SrLa2SnO6 in R-3; hybrid DFT (HSE06); theoretical band gap Eg: 5.35 eV
2H-AsIn, +0.8% biaxial strain in the (10-10) plane; hybrid DFT (HSE06); theoretical band gap Eg: 0.36 eV [experiment: AsIn (wurtzite, P63mc): band gap = 0.48 eV (nanostructure, 10 K, polarized photocurrent spectroscopy)]
C7H3AtN4 in P21, No. 4, at 1.5 GPa; r2SCAN+D4; theoretical band gap Eg: 2.32 eV
HgCN2 in P21/c, at 4 GPa; Hartree-Fock; theoretical band gap Eg: 9.91 eV
Hf6InBi in Pm-3, on the lattice of Ti6InBi; hybrid DFT (HSE06); theoretical band gap Eg: 0.00 eV
SeTeZr in I212121, No. 24, +0.5% uniaxial strain along [010]; DFT (r2SCAN); theoretical band gap Eg: 1.27 eV
KGaSiS4 in I-4, I-4 order with 100% unlike pairs; HSE12s; theoretical band gap Eg: 4.43 eV
Mg2SnSi2O8 in C2/m, on the lattice of Mg2SnGe2O8; mBJ; theoretical band gap Eg: 5.09 eV
orpiment (As2S3), -3.6% uniaxial strain along [001]; HSE06+D3(BJ); theoretical band gap Eg: 2.72 eV [experiment: unstrained As2S3 (monoclinic, P21/c): band gap = 2.5 eV]
Al6Si5 (aluminum silicide) in R-3c, No. 167; DFT (PBEsol); theoretical band gap Eg: 0.50 eV
Ag3Cd2O6Sb in C2/m, No. 12, on the lattice of Ag3Cd2BiO6; r2SCAN-L; theoretical band gap Eg: 0.32 eV
Mo5Fe3 intermetallic in Cmmm, No. 65; DFT (PBEsol); theoretical band gap Eg: 0.00 eV